tetragonal ordered RbNa0.5Li0.5S (P-4m2); vdW-DF-cx; volume: 25.6 Å³/atom
GaAl3P2As2 (Amm2), at 2 GPa; DFT (PBEsol); lowest optical phonon at the zone centre (negative if imaginary): 69.34 cm⁻¹; mean lattice thermal conductivity at 300 K: 35.17 W/(m K); mean lattice thermal conductivity at 300 K with a single isotope of each element: 35.72 W/(m K)
Ga5AlP3As3 (P3m1); PET-MAD-S 1.6 (machine-learned potential); formation energy: -0.51 eV/atom
hexagonal RuWSi2 (P-6m2); DFT (PBEsol); resistivity times mean free path, ρλ (mean over directions): 13.50 10⁻¹⁶ Ω m²; resistivity times mean free path, ρλ (in the basal plane): 11.17 10⁻¹⁶ Ω m²; resistivity times mean free path, ρλ (along c): 23.16 10⁻¹⁶ Ω m²; Poisson's ratio (Hill average): 0.351
orthorhombic ZrClBr2 (Ama2); rVV10; formation energy: -1.76 eV/atom
cubic IrNbMoTi (F-43m); SevenNet-0 (machine-learned potential); lowest optical phonon at the zone centre (negative if imaginary): 115.9 cm⁻¹
monoclinic Ca2SrRa3Se3Te3 (Cm); N12; mean electronic relative permittivity: 5.895; long-wavelength refractive index (mean over directions): 2.428
rhombohedral Al4PbSb4S (R3m), on the lattice of CdAl4Sb4S; DFT (PBEsol) (remark: without LO-TO splitting); highest zone-center phonon frequency: 449 cm-1
cubic InCdLaSr (F-43m); vdW-DF; volume: 33.5 Å³/atom
trigonal Ga5InP6 (P3m1); MACE-MPA-0+D3(BJ) (machine-learned potential); formation energy: -0.34 eV/atom
orthorhombic Co2N (Pnnm), +2.4% biaxial strain in the (001) plane; DFT (PBEsol); volume: 9.0 Å³/atom; vs lab value: unstrained Co2N (Pnnm): volume = 9.52 Å³/atom (diffraction)
spinel Ni2GeO4, -2% biaxial strain in the (001) plane; hybrid DFT (HSE06); calculated band gap: 3.80 eV
tetragonal YLaSbC2 (I4mm), on the lattice of LaYSbO2; vdW-DF2; density of states within about 0.2 eV of the Fermi level: 1.080 states/eV per atom
monoclinic Zr3Se2SH3Cl3 (Cm); DFT-LDA (remark: doubtful: it includes the strain energy of another functional's geometry); formation energy: -1.48 eV/atom
tetragonal Ni2PdTaGe2 (P4mm); rMS-RPBEl (remark: doubtful: it includes the strain energy of another functional's geometry); formation energy: -0.37 eV/atom
orthorhombic CdGaInO4 (Imma); hybrid DFT (HSE06); calculated band gap: 2.75 eV